DFT results

Q: What does PBE give for Hf3Nb3C5 (hafnium niobium carbide) (Cm)?
A: The lattice parameter a is 5.603 Å, the lattice constant b is 9.654 Å, the cell parameter along the c axis is 5.596 Å and the conventional unit cell angle β is 109.6 degrees.

Q: What does PBEsol give for Mn(Ru) in marcasite-type ruthenium diarsenide (1 in every 8 substituted)?
A: The lattice parameter a is 5.425 Å, the lattice constant b is 6.163 Å, the cell parameter along the c axis is 2.950 Å, the average distance from the dopant site to its 6 nearest neighbors is 2.412 Å and the volume change per atom is -0.811 %.

Task: estimate the r2SCAN result for K(Cs) in monoclinic cesium bisulfate (1 in every 4 substituted).
Answer: lattice parameter a 8.138 Å, lattice constant b 5.714 Å, cell parameter along the c axis 10.82 Å, average distance from the dopant site to its 12 nearest neighbors 3.180 Å and volume change per atom -4.108 %

Task: estimate the PBE result for GeSiO4 (C2221).
Answer: lattice parameter a 7.180 Å, lattice constant b 7.189 Å, cell parameter along the c axis 7.113 Å, density ρ 2.979 g/cm^3, nearest-neighbor distance averaged over all atoms 1.655 Å and closest atom–atom distance 1.635 Å

Q: What does PBEsol give for Ag(In) in fcc indium (1 in every 27 substituted)?
A: The lattice parameter a is 4.648 Å, the average distance from the dopant site to its 12 nearest neighbors is 3.220 Å and the volume change per atom is -1.346 %.

Q: What does PBE give for geikielite (magnesium metatitanate)?
A: The lattice parameter a is 5.096 Å, the cell parameter along the c axis is 14.03 Å, the density ρ is 3.793 g/cm^3, the nearest-neighbor distance averaged over all atoms is 1.911 Å and the mean interatomic distance between titanium and its 3 nearest neighbouring atoms is 1.871 Å.
Experiment gives it a = 5.054, c = 13.898 Å (ilmenite, ceramic, hexagonal setting, X-ray diffraction) and a density of 3.896 g/cm³ (geikielite, rhombohedral, X-ray).

Task: estimate the PBE+D3(BJ) result for HfSSe (P2/m).
Answer: lattice parameter a 5.958 Å, lattice constant b 3.653 Å and cell parameter along the c axis 6.323 Å

Task: estimate the PBE result for TiNbC2 (titanium niobium carbide) (R-3m).
Answer: lattice parameter a 3.124 Å and cell parameter along the c axis 15.26 Å

Task: estimate the PBE result for Sc2PBr3 (P4/mmm).
Answer: lattice parameter a 5.374 Å and cell parameter along the c axis 5.317 Å

Q: What does r2SCAN give for Sr(Y) (site 3 of 3) in Y3Sc2InN6 (yttrium scandium indium nitride) (P3m1) (1 in every 9 substituted)?
A: The lattice parameter a is 3.368 Å, the cell parameter along the c axis is 16.33 Å, the average distance from the dopant site to its 6 nearest neighbors is 2.529 Å and the volume change per atom is 1.238 %.

Task: estimate the PBE result for the Fe-Pt-Pd compound Fe6PtPd (P4/mmm).
Answer: lattice parameter a 5.260 Å and cell parameter along the c axis 3.756 Å

Q: What does PBE give for Se(I) in Ba2OI2 (Ibam) (25% Se doping)?
A: The lattice parameter a is 7.747 Å, the lattice constant b is 13.81 Å, the cell parameter along the c axis is 6.847 Å, the average distance from the dopant site to its 10 nearest neighbors is 3.821 Å and the volume change per atom is -3.178 %.

Task: estimate the PBEsol result for Rb2KFeF6 (rubidium potassium iron fluoride) (Fm-3m).
Answer: lattice parameter a 8.853 Å
In experiments on it, a = 8.869 Å (293 K, diffraction).

Q: What does PBEsol give for MgGeO3 (C2/m)?
A: The lattice parameter a is 11.09 Å, the lattice constant b is 2.949 Å, the cell parameter along the c axis is 6.463 Å, the density ρ is 4.721 g/cm^3, the nearest-neighbor distance averaged over all atoms is 1.876 Å and the conventional unit cell angle β is 105.2 degrees.
As measured, MgGeO3 (ilmenite, R-3) has a density of 4.97 g/cm³.

Task: estimate the PBE result for Mn substituting for Ni in CoNiSi4 (P4/mmm) (1 in 4).
Answer: lattice parameter a 3.805 Å, cell parameter along the c axis 5.409 Å, average distance from the dopant site to its 8 nearest neighbors 2.331 Å and volume change per atom 0.429 %

Task: estimate the LDA result for Pt2Ni3Cu (P2/m).
Answer: lattice parameter a 4.361 Å, lattice constant b 2.621 Å, cell parameter along the c axis 6.255 Å, density ρ 14.64 g/cm^3, nearest-neighbor distance averaged over all atoms 2.512 Å and conventional unit cell angle β 92.79 degrees